First-principles data

AlInSe3 in No. 155
functional: MACE-MPA-0 (machine-learned potential)
K0: 61 GPa

Al4NP2As in No. 160
functional: PET-MAD-S 1.6 (machine-learned potential)
K0: 91 GPa

Zr2SrPbO6 in No. 225
functional: DFT-LDA
K0: 180 GPa

fcc aluminium
functional: DFT (PBE)
K0: 79 GPa
measured: bulk modulus = 72.2 GPa (fcc, 298 K)

ordered Mg0.2Zn0.8Te in No. 160
functional: MACE-MPA-0+D3(BJ) (machine-learned potential)
K0: 50 GPa

BaAg2Se2 in I4/mmm
functional: WC
K0: 58 GPa

1T-NbS2 in P-3m1
functional: PBE+D3(BJ)
K0: 52 GPa
measured: NbS2 (3-layer polytype, R3m): bulk modulus = 57 GPa (powder X-ray diffraction in a diamond anvil cell to 14 GPa)

CrNbCN in No. 156
functional: MACE-MPA-0 (machine-learned potential)
K0: 250 GPa

cubic lead(II) titanate
functional: DFT (PBE)
K0: 175 GPa
measured: PbTiO3 (tetragonal perovskite, P4mm): bulk modulus = 82.4 GPa (298 K, Birch-Murnaghan fit with K0' fixed at 4, high-pressure X-ray diffraction)

SnHfSr2N4 in No. 12
functional: SevenNet-l3i5 (machine-learned potential)
K0: 137 GPa

Cd2PCl in No. 156
functional: PET-OMat-S (machine-learned potential)
K0: 25 GPa

Sc2RuBiO6 in R3
functional: SevenNet-0 (machine-learned potential)
K0: 131 GPa

BeCd2HgSe4 in Pmm2
functional: MACE-MPA-0+D3(BJ) (machine-learned potential)
K0: 53 GPa

SnZrBa2O6 in No. 123, cell parameters taken from Pb2ZrSnO6
functional: DFT (PBE)
K0: 171 GPa

Al2InAs3 in No. 156
functional: PET-OMAD-S (machine-learned potential)
K0: 62 GPa

ordered PbS0.2Se0.8 in No. 166
functional: PET-OMat-S (machine-learned potential)
K0: 45 GPa

B2 indium(II) telluride
functional: DFT (PBEsol)
K0: 46 GPa
measured: bulk modulus = 90.2 GPa (8-coordinate, high-pressure phase)

ZrGe3Si2N8 in No. 6
functional: MACE-MPA-0 (machine-learned potential)
K0: 154 GPa

TiNbCo4Al2 in P4/mmm
functional: PET-OMat-S (machine-learned potential)
K0: 179 GPa

hexagonal-diamond germanium in No. 194
functional: DFT (PBE)
K0: 60 GPa
measured: Ge (diamond, Fd-3m): bulk modulus = 75 GPa (300 K)

C3Si in No. 115
functional: DFT (PBEsol)
K0: 289 GPa

fcc elemental iron
functional: DFT (PBE)
remark: not the ground state
K0: 205 GPa
measured: bulk modulus = 127 GPa (fcc, zero-pressure term of linear pressure fit, synchrotron X-ray diffraction)

RhCoRu2 in No. 25
functional: PET-OMat-S (machine-learned potential)
remark: not the ground state
K0: 232 GPa

RuOS in Pmn21
functional: DFT (PBEsol)
K0: 219 GPa